Q: What does HSE06 give for orthorhombic SiP?
A: The calculated smallest valence-to-conduction band separation at the same k-point is 1.97 eV.
As measured, SiP (Cmc21) has a band gap of 1.71 eV.

Task: estimate the r²SCAN+rVV10 result for Cs2NaTaTe4 (P42/nnm).
Answer: shear modulus G 7 GPa and Young's modulus E 17 GPa

Task: estimate the r2SCAN result for orthorhombic TaS2Cl2 (Fddd).
Answer: atomic volume 22 Å³/atom

Task: estimate the HSE06 result for triclinic CdSiO3 (P-1).
Answer: calculated smallest valence-to-conduction band separation at the same k-point 4.49 eV
Measurements on CdSiO3 (P21/c) find a band gap of 5.1 eV (powder, 10 K, synchrotron UV-VUV luminescence excitation edge).

Task: estimate the r2SCAN result for trigonal CdCaF4 (P-3m1).
Answer: net magnetic moment μ 0.0 Bohr magnetons per atom

Task: estimate the r2SCAN result for IrPtCu2Be4 (I4/mmm).
Answer: net magnetic moment μ 0.0 Bohr magnetons per atom

Q: What does r2SCAN give for orthorhombic NbAgO2F2 (Cmmm)?
A: The compression modulus is 85 GPa.

Task: estimate the r2SCAN result for a monoclinic ZnCu2SiTeSe3(010) slab (Cm).
Answer: adsorption energy of the undissociated CH4 molecule with the r²SCAN meta-GGA -0.11 eV

Task: estimate the r2SCAN result for EuSbO4 (P21/c).
Answer: formation energy per atom -2.3 eV/atom

Task: estimate the r²SCAN+rVV10 result for orthorhombic Mg3Cs2S4 (Ibam).
Answer: atomic volume 28 Å³/atom

Q: What does HSEsol give for Ca2MgSc2HfO8 (P21/c)?
A: The net magnetic moment μ is 0.0 Bohr magnetons per atom.

Task: estimate the r2SCAN result for Sr3Mn2TiO9 (P-3m1).
Answer: largest atom-resolved magnetic moment 2.40 μB, saturation magnetization 0.00 T and energy advantage of parallel spin alignment over the best alternative arrangement -72 meV per magnetic atom